ceria (CeO2), (111) facet
functional: r²SCAN
ionization potential: 6.6 eV
experiment: CeO2 (Fm-3m): ionisation energy 7.55 eV (film, (111) face, photoelectron spectroscopy)

Nb5Se2S2 (C2/m, #12)
functional: r²SCAN
elongation ratio of the Wulff shape: 1.47
flatness of the Wulff polyhedron: 1.057
area fraction of the dominant facet family in the Wulff shape: 23 %
Wulff-averaged surface energy: 0.93 J/m²
nanoparticle formation energy (size 5 nm): -0.776 eV per atom
sphericity Ψ of the equilibrium particle shape: 0.90